Task: estimate the GGA-PBEsol result for Pb_Y in O2 Te1 Y2 in I4/mmm, tetragonal (25% Pb).
Answer: calculated largest energy gap near the Fermi level 1.076 eV and calculated energy gap between occupied and unoccupied states 0.000 eV

Task: estimate the r2SCANh result for Ba2 Co1 O4 in Pnma, orthorhombic (remark: not the ground state).
Answer: calculated largest energy gap near the Fermi level 2.280 eV, calculated energy gap between occupied and unoccupied states 2.280 eV and largest local spin magnetic moment μ_spin 3.139 μ_B
When Ba2 Co1 O4 (monoclinic, P21/c) is measured, the ordered moment is 2.69 μB (single crystal, for Co, 5 K, single-crystal neutron diffraction).

Task: estimate the GGA-PBEsol result for Ni1 P4 Si3 in Fmm2, orthorhombic (under +0.75% of biaxial strain in the (110) plane).
Answer: calculated largest energy gap near the Fermi level 0.251 eV and calculated energy gap between occupied and unoccupied states 0.251 eV

Q: What does GGA-PBE give for V_Al^0 (site 2 of 3) in Al5 In1 N6 in P2/m, monoclinic (24-atom cell)?
A: The calculated largest energy gap near the Fermi level is 2.939 eV and the calculated energy gap between occupied and unoccupied states is 0.000 eV.

Task: estimate the r2SCAN+rVV10 result for Sn_Ge in Ge1 In2 O7 Si1 in Cm, monoclinic (1 in 4) (remark: doubtful: the cell isn't fully relaxed).
Answer: calculated largest energy gap near the Fermi level 3.029 eV and calculated energy gap between occupied and unoccupied states 3.029 eV

Task: estimate the PBEsol0 result for F_O (site 1 of 2) in Li1 Na1 Nb2 O6 in R3, rhombohedral (1 in 24).
Answer: calculated largest energy gap near the Fermi level 4.492 eV, calculated energy gap between occupied and unoccupied states 1.522 eV, net spin magnetisation per cell 1 μ_B and largest local spin magnetic moment μ_spin 0.204 μ_B

Q: What does PBE0@PBE give for Mg2 S4 Se1 Zn3 in Cm, monoclinic?
A: The calculated largest energy gap near the Fermi level is 3.651 eV and the calculated energy gap between occupied and unoccupied states is 3.651 eV.

Q: What does GGA-PBEsol give for Al_Ga^0 in ordered Al0.5Ga0.5N in R-3m, rhombohedral (28-atom cell)?
A: The calculated largest energy gap near the Fermi level is 2.310 eV and the calculated energy gap between occupied and unoccupied states is 2.310 eV.

Task: estimate the vdW-DF result for Ge5Si in P3m1.
Answer: calculated largest energy gap near the Fermi level 0.332 eV and calculated energy gap between occupied and unoccupied states 0.332 eV

Q: What does HSE06@PBE give for Te_Se^0 (site 2 of 2) in Cs1 Rb1 Se4 Te1 in Cm, monoclinic (28-atom cell)?
A: The calculated largest energy gap near the Fermi level is 1.661 eV and the calculated energy gap between occupied and unoccupied states is 1.661 eV.

Q: What does r2SCAN+rVV10 give for a 2D slab of Pt1 S4 Se4 Sn2 Zr1?
A: The calculated largest energy gap near the Fermi level is 0.886 eV and the calculated energy gap between occupied and unoccupied states is 0.886 eV.

Task: estimate the HSE06@PBE result for V_Se^0 (next to 4 Cd) in Cd5 Mg1 S3 Se3 in Pm, monoclinic (24-atom cell).
Answer: calculated largest energy gap near the Fermi level 2.137 eV and calculated energy gap between occupied and unoccupied states 2.137 eV

Task: estimate the HSE06@PBE result for Cd4SSe2Te in Pm (under -1% of biaxial strain in the (001) plane (on the ordered crystal's own axes)).
Answer: calculated largest energy gap near the Fermi level 1.010 eV and calculated energy gap between occupied and unoccupied states 1.010 eV

Q: What does AM05 give for ordered Sc0.6In0.4N in C2/m, monoclinic?
A: The calculated largest energy gap near the Fermi level is 1.353 eV and the calculated energy gap between occupied and unoccupied states is 1.353 eV.

Q: What does DFT-LDA give for Se_Te^0 (site 2 of 2) in S1 Sb4 Se3 Te2 in P1, triclinic (30-atom cell)?
A: The calculated largest energy gap near the Fermi level is 0.382 eV and the calculated energy gap between occupied and unoccupied states is 0.382 eV.

Q: What does r2SCAN+D4 give for V_Se^0 in ordered CdS0.75Se0.25 in Pmm2, orthorhombic (32-atom cell)?
A: The calculated largest energy gap near the Fermi level is 1.631 eV and the calculated energy gap between occupied and unoccupied states is 1.631 eV.

Q: What does mBJ give for Li_i^0 in ordered Mg0.5Zn0.5O in P3m1, trigonal (32-atom cell)?
A: The calculated largest energy gap near the Fermi level is 3.020 eV and the calculated energy gap between occupied and unoccupied states is 0.000 eV.
When Mg0.5Zn0.5O (alloy) is measured, the band gap is 4.5 eV (film, metastable solid solution).

Task: estimate the LDA+U result for Hf1 O8 Ti1 Zr2 in I-42m, tetragonal.
Answer: calculated largest energy gap near the Fermi level 3.812 eV and calculated energy gap between occupied and unoccupied states 3.812 eV

Q: What does HSE06@PBE give for C substituting for N (site 4 of 8) in GeSi2N4 in Pm (1 in 16)?
A: The calculated largest energy gap near the Fermi level is 2.416 eV, the calculated energy gap between occupied and unoccupied states is 1.962 eV, the net spin magnetisation per cell is 1 μ_B and the largest local spin magnetic moment μ_spin is 0.234 μ_B.

Task: estimate the HSE06@PBE result for Ag1 Au1 F4 in I4/mcm, tetragonal (remark: doubtful).
Answer: calculated largest energy gap near the Fermi level 2.764 eV

Task: estimate the HSE result for Pd1 Sn1 Zr1 in F-43m, cubic.
Answer: calculated largest energy gap near the Fermi level 0.669 eV and calculated energy gap between occupied and unoccupied states 0.669 eV

Task: estimate the RPBE result for Br_S in zinc-blende ZnS in F-43m, cubic (25% Br).
Answer: calculated largest energy gap near the Fermi level 0.452 eV and calculated energy gap between occupied and unoccupied states 0.000 eV
When undoped ZnS (zincblende, F-43m) is measured, the band gap is 3.8 eV (direct).

Q: What does PBEsol+SOC give for ordered WS1.5Se0.5 in P3m1, trigonal?
A: The calculated largest energy gap near the Fermi level is 0.521 eV and the calculated energy gap between occupied and unoccupied states is 0.521 eV.

Q: What does vdW-DF-cx give for Cl_S in Lu1 O1 Rb1 S1 in R3m, rhombohedral (1 in 7)?
A: The calculated largest energy gap near the Fermi level is 2.042 eV and the calculated energy gap between occupied and unoccupied states is 0.000 eV.

Q: What does PBE+D3 give for antifluorite Be2C?
A: The calculated largest energy gap near the Fermi level is 2.174 eV and the calculated energy gap between occupied and unoccupied states is 2.174 eV.

Q: What does HSE give for N substituting for O (site 1 of 4) in HfTi3O8 in P2/m (12.5% N) (remark: doubtful)?
A: The calculated largest energy gap near the Fermi level is 1.380 eV.

Q: What does GGA-PBEsol give for Pb_Na (site 1 of 2) in H6 Na2 O10 S1 Se1 in P1, triclinic (1 in 4)?
A: The calculated largest energy gap near the Fermi level is 2.059 eV and the calculated energy gap between occupied and unoccupied states is 0.839 eV.

Task: estimate the r²SCAN result for Zn_Mg^0 in Cd1 Mg1 O3 Zn1 in P21/m, monoclinic (24-atom cell).
Answer: calculated largest energy gap near the Fermi level 1.324 eV and calculated energy gap between occupied and unoccupied states 1.324 eV

Q: What does HSE06@PBE give for V_Si^0 (site 1 of 2) in ordered Ge0.25Si0.75O2 in C2, monoclinic (24-atom cell)?
A: The calculated largest energy gap near the Fermi level is 2.711 eV, the calculated energy gap between occupied and unoccupied states is 2.076 eV, the net spin magnetisation per cell is 4 μ_B and the largest local spin magnetic moment μ_spin is 0.561 μ_B.

Q: What does GGA-PBE give for ordered Ge0.375Si0.625 in Cm, monoclinic?
A: The calculated largest energy gap near the Fermi level is 0.545 eV and the calculated energy gap between occupied and unoccupied states is 0.545 eV.

Task: estimate the HSE result for ordered Ge0.75Si0.25 in P-3m1, trigonal.
Answer: calculated largest energy gap near the Fermi level 0.805 eV and calculated energy gap between occupied and unoccupied states 0.805 eV

Q: What does GGA-PBE give for V_Hf^0 in a sheet of Hf1 Se1 Te1 (under +4.8% of biaxial strain in its plane, 36-atom cell)?
A: The calculated largest energy gap near the Fermi level is 0.541 eV and the calculated energy gap between occupied and unoccupied states is 0.035 eV.